First-principles data

Q: What does HISS give for a freestanding sheet of Hf1 Pt1 Se6 Sn1?
A: The ionization potential is 6.60 eV.

Q: What does HSE06@PBE give for a V_O⁰ center in Cd1 O6 Sb2 (space group P3̄1m) (calculated in a cell of 27 atoms)?
A: The calculated widest gap near the Fermi level is 2.205 eV and the calculated gap between filled and empty levels is 2.205 eV.
Experimentally, Cd1 O6 Sb2 (P-31m) has an optical gap of 3.48 eV (at an unstated temperature, from a diffuse-reflectance Tauc plot, on a powder).

Q: What does DFT-LDA give for Hf1 Te6 Ti2 (space group P3̄1m) (remark: doubtful: it includes the strain energy of another functional's geometry)?
A: The formation energy is -0.73 eV/atom.

Q: What does DFT (PBEsol) give for a Mn_Rh center in CsCl-type RhIn (space group Pm3̄m) (1-in-16 replacement)?
A: The density of states within about 0.4 eV of the Fermi level is 0.480 states/eV per atom.

Task: estimate the DFT (PBEsol) result for SrYAgSe3 (space group P21/m).
Answer: calculated band gap 0.80 eV

Task: estimate the SevenNet-l3i5 (machine-learned potential) result for a Mo_Ti center (site 1 of 2) in C2 Se1 Sn1 Ti4 (space group P6̄m2) (1-in-16 replacement).
Answer: substitution energy 1.68 eV

Task: estimate the rev-vdW-DF2 result for a freestanding sheet of Hf3 S2 Se6 Ti1 (space group C2) (layer count 1).
Answer: electron affinity 5.43 eV

Task: estimate the PET-OMat-S (machine-learned potential) result for In6 Mn1 Zr3 (space group Pm).
Answer: volume 21.8 Å³/atom

Task: estimate the r2SCAN meta-GGA result for a freestanding sheet of P2 Si1.
Answer: ionization potential 5.97 eV

Task: estimate the DFT (PBEsol) result for Sc substituting for Sn in kesterite Cu2ZnSnSe4 (space group I-4) (1 in 5).
Answer: calculated gap between filled and empty levels 0.000 eV

Task: estimate the DFT-LDA result for Mg2SiO4 (space group Fd-3m).
Answer: calculated widest gap near the Fermi level 5.047 eV and calculated gap between filled and empty levels 5.047 eV
Experimentally, Mg2SiO4 (forsterite, Pnma) has a band gap of 8.7 eV (300 K, normal-incidence specular reflectance).

Task: estimate the PBEsol+D3(BJ) result for a V_Mg⁰ center in Hg1 Mg1 S2 (space group Pmc2₁) (32-atom supercell, referenced to the pure elements) (remark: doubtful: it includes the strain energy of another functional's geometry).
Answer: formation energy 6.02 eV

Task: estimate the HSE06 hybrid DFT result for In2 Mn1 O8 Te1 (space group Cmmm).
Answer: calculated widest gap near the Fermi level 2.053 eV, calculated gap between filled and empty levels 2.053 eV and largest spin moment on one atom 3.013 μB

Task: estimate the PBEsol+DMFT result for a Mg_Ca center in Ca1 O4 Ru1 (space group I4₁/amd) (1-in-6 replacement).
Answer: largest lasting moment of a d shell in the paramagnet 1.282 μB and largest instantaneous moment of a d shell 1.958 μB

Task: estimate the r²SCANh result for a Ga_Ge center in Bi2 Ge3 O9 (space group P6₃/m) (1-in-6 replacement).
Answer: calculated gap between filled and empty levels 0.000 eV

Q: What does AM05 give for Sr2SiO4 (space group Fddd)?
A: The formation energy is -3.03 eV/atom.
Measurements on Sr2SiO4 (phase not stated) find a formation enthalpy of -549.99 kcal/mol (298 K).